According to WC, hcp Mg (-1.2% uniaxial strain along [11-20]) has a volume of 22.4 Å³/atom. When unstrained Mg (P63/mmc) is measured, the volume is 23.24 Å³/atom (diffraction). According to HSE06, Sr3PN [Cm] (remark: doubtful: the cell and its end members may not have kept one structure) has an energy of mixing from Sr3N2 and Sr3P2 in the C2/m structure of 96.30 meV/atom. According to LDA, Cl4HgTi2 [C2/m] (at 2 GPa) has a volume of 20.8 Å³/atom. According to PET-MAD-S 1.6 (machine-learned potential), GaIn5Rh4Ru2 [I4mm] (+1% uniaxial strain along [110]) has a lowest optical phonon at the zone centre (negative if imaginary) of 64.87 cm⁻¹. At the r2SCAN level, Ru5Si4Ti [P4/mmm] shows a lattice constant a of 2.942 Å, a lattice constant c of 14.73 Å, a density of 8.668 g/cm³ and a mean distance to the nearest neighbour of 2.531 Å. At the r2SCAN level, AuCu6Zn [P4/mmm] shows a density of 10.69 g/cm³, a mean distance to the nearest neighbour of 2.560 Å, a lattice constant a of 5.212 Å, a lattice constant c of 3.681 Å and a mean distance from the Au site to its 12 nearest neighbours of 2.633 Å. According to PBEsol, scheelite-type O4VY (remark: without LO-TO splitting) has a highest zone-center phonon of 832 cm-1. In the lab, it shows a highest zone-centre phonon of 829 cm⁻¹ (Raman). At the PBEsol level, Ba2BiNbO6 [C2/m] shows a shear modulus (Hill average) of 43.65 GPa, a Young's modulus (Hill average) of 118.0 GPa, a Poisson's ratio (Hill average) of 0.352, a longitudinal speed of sound in a polycrystal of 5.147 km/s and a transverse speed of sound in a polycrystal of 2.460 km/s. At the BLYP level, AgAlO2 [I-42d] shows a volume of 13.5 Å³/atom. In experiments on AgAlO2 (P63/mmc), the volume is 11.09 Å³/atom (diffraction). At the PBEsol level, InGa2AlP4 [Cm] shows a lowest optical phonon at the zone centre (negative if imaginary) of 64.69 cm⁻¹, a mean electronic relative permittivity of 10.16 and a long-wavelength refractive index (mean over directions) of 3.187. According to HSE06, CsGaS2 [C2] (on the lattice of CsGaSe2) has a calculated smallest direct gap of 3.869 eV. According to PET-OMat-S+D3(BJ) (machine-learned potential), Ag2CdO4 [I41/a] has a volume of 12.5 Å³/atom.